Ga2Al3As5 (Cm), neutral As vacancy (site 3 of 5), 30-atom cell; DD-RSH-CAM (remark: doubtful: the run may have ended in a false, metastable or unconverged electronic or spin state); calculated largest gap near EF: 1.015 eV; calculated E_LUMO − E_HOMO: 0.000 eV; net spin magnetic moment per cell: 0.250 μ_B; largest local magnetic moment (spin contribution): 0.043 μ_B
scheelite-type ScVO₄, Te on the Sc site (Te_Sc), 1 in 10; DD-r2SCANH (remark: doubtful: the run may have ended in a false, metastable or unconverged electronic or spin state); calculated largest gap near EF: 2.565 eV; calculated E_LUMO − E_HOMO: 0.000 eV; largest local magnetic moment (spin contribution): 0.207 μ_B [experimental value: undoped ScVO4 (I41/amd): optical gap = 3.49 eV (77 K, lowest band of the luminescence excitation spectrum)]